Measurements on FeTiO3 (R-3) find a formation enthalpy of -1246.4 kJ/mol, or -2.5836 eV/atom (298 K). When orthorhombic FeTiO3 (iron titanium oxide) in Cmcm is calculated with r2SCAN+U, the formation energy per atom is -2.5 eV/atom.
When hexagonal Sr2PdAuAs2 (strontium palladium gold arsenide) in P-6m2 is calculated with r2SCAN meta-GGA, the shear modulus is 33.8 GPa, the modulus of elasticity is 86.9 GPa, the Poisson's ratio σ is 0.28, the crystallographic density Dx is 7.17 g/cm^3, the bulk modulus −V(∂P/∂V) is 63.0 GPa and the universal anisotropy index (5G_V/GR + KV/KR − 6) is 0.40.
When rhombohedral ScCu4Si2 (scandium copper silicide) in R-3m is calculated with r2SCAN meta-GGA, the spectral width of the hyperbolic regime is 0.00 eV and the mean imaginary dielectric constant ε₂ due to interband transitions at wavelengths of 800 to 2500 nm is 33.
When InGa2UCl8 in P2/m is calculated with r2SCAN+rVV10, the valence band effective density of states Nv at 300 K is 1.9e+20 per cm³ and the VB1–VB2 splitting in the spin channel of the VBM is 0.01 eV.
We ran r2SCAN meta-GGA on AgBS2 in I-42d and found that its dE_g/dP is -32.4 meV/GPa, its calculated band gap volume deformation potential is 3.15 eV, its calculated V(∂Eg^dir/∂V) is 3.51 eV and its bulk modulus −V(∂P/∂V) is 97.4 GPa.
We ran r2SCAN meta-GGA on trigonal Ga1 O6 Sc1 Te1 in P-31c and found that its abs(CQ) for O is 6.17 MHz and its highest nuclear quadrupole resonance frequency of oxygen is 1.64 MHz.
When monoclinic Sc2PtSn intermetallic in P2_1/m is calculated with r2SCAN meta-GGA, the shear modulus is 48.9 GPa, the modulus of elasticity is 127 GPa, the Poisson's ratio σ is 0.29, the crystallographic density Dx is 8.06 g/cm^3, the bulk modulus −V(∂P/∂V) is 99.7 GPa and the universal anisotropy index (5G_V/GR + KV/KR − 6) is 0.94.
We ran r2SCAN+U+rVV10 on monoclinic Cl2 Co2 O3 Te1 in P2_1/m and found that its effective hole mass along a direction tilted 5° from the normal to the b–c plane is 2.2 m_0, its b-axis hole mass mh,b is 3.0 m_0 and its hole effective mass mh* at 5° from [001] is 5.5 m_0.
When orthorhombic K2EuI4 (potassium europium iodide) in Pbam is calculated with r2SCAN+rVV10, the saturation magnetic polarisation Js is 0.27 T.
We ran r2SCAN+rVV10 on C20H28S4 in P-1 and found that its single-crystal elastic constant C45 is -0.1 GPa, its single-crystal elastic constant C46 is 0.6 GPa and its single-crystal elastic constant C56 is -1.2 GPa.
When orthorhombic Co5Al3 intermetallic in Cmmm is calculated with r2SCAN meta-GGA, the d(log moment)/d(log volume) is 0.56 and the bulk modulus −V(∂P/∂V) is 189 GPa.
When Y2SiO5 (C2/c) is measured, the bulk modulus is 108 GPa (polycrystal, impulse excitation). When X2-Y2SiO5 in C2/c is calculated with r2SCAN meta-GGA, the B0 is 98 GPa.
When monoclinic Y3HfZr2N6 (yttrium hafnium zirconium nitride) in C2/m is calculated with r2SCAN meta-GGA, the wavelength of the dip in R(λ) is 480 nm and the reflectance at the dip is 2 %.
When monoclinic ordered ZrGe0.5Si0.5 in P2_1/m is calculated with r2SCAN meta-GGA, the average Bader volume per Zr atom is 15.3 Å3, the average Bader volume per Ge atom is 21.7 Å3 and the average Bader volume per Si atom is 20.6 Å3.
We ran r2SCAN+U+rVV10 on rhombohedral K2CaMnI6 (potassium calcium manganese iodide) in R-3 and found that its ab-plane effective electron mass is 6.3 m_0 and its electron effective mass me* along the c direction is 6.0 m_0.
When 119Sn Mössbauer spectroscopy of tetragonal Gd5Sn3O (gadolinium tin oxide) in I4/mcm is calculated with r2SCAN meta-GGA, the mean isomer shift δ with respect to CaSnO3 or SnO2 is 1.80 mm/s.
When cubic Sr3Rh4Sn13 intermetallic in Pm-3n is calculated with r2SCAN meta-GGA, the nearest-neighbour Rh–Sn distance is 2.69 Å, the nearest-neighbour spacing d(Sn–Sn) is 3.03 Å and the nearest-neighbour Sr–Sn distance is 3.45 Å.
When orthorhombic Zr2P (zirconium phosphide) in Pnma is calculated with r2SCAN meta-GGA, the L* value is 76, the a* (CIELAB colour) is 2, the yellowness (b*) is 4 and the CIELAB chroma C* is 5.
We ran r2SCAN meta-GGA on monoclinic Ba2Sc2O5 (barium scandium oxide) in C2/c and found that its energy separation between the two highest valence bands is 0.03 eV.
When trigonal MgZrAu2Zn2 intermetallic in P-3m1 is calculated with r2SCAN meta-GGA, the plasma frequency is 5.21 eV, the √⟨v_F²⟩ is 6.12 ×10⁵ m/s, the ρ0λ product is 11.9 ×10⁻¹⁶ Ω m², the ħω_p,min is 5.08 eV, the maximum plasma energy ħω_p is 5.45 eV and the resistivity × MFP along the best axis is 11.1 ×10⁻¹⁶ Ω m².
We ran r2SCAN meta-GGA on orthorhombic Ga1 Lu2 O7 Sb1 in Imma and found that its Vzz(Ga) is -5.98 ×10²¹ V/m², its ηQ(Ga) is 0.82, its abs(CQ) for Ga is 24.7 MHz, its highest nuclear quadrupole resonance frequency of gallium is 13.7 MHz, its Vzz(Sb) is 14.2 ×10²¹ V/m² and its ηQ(Sb) is 0.33.
When monoclinic Ti2TaPd8 intermetallic in C2/m is calculated with r2SCAN meta-GGA, the DOS(EF) is 0.46 per eV per atom.
When PtSi2 in Pnnm is calculated with r2SCAN meta-GGA, the reflectance at a wavelength of 450 nm is 46 %, the reflectance at a wavelength of 550 nm is 40 %, the reflectance at a wavelength of 633 nm is 36 % and the reflectance at a wavelength of 650 nm is 34 %.
We ran r2SCAN+rVV10 on tetragonal CsRbSr2As2 (cesium rubidium strontium arsenide) in P4mm and found that its energy separation between the two highest valence bands is 0.11 eV.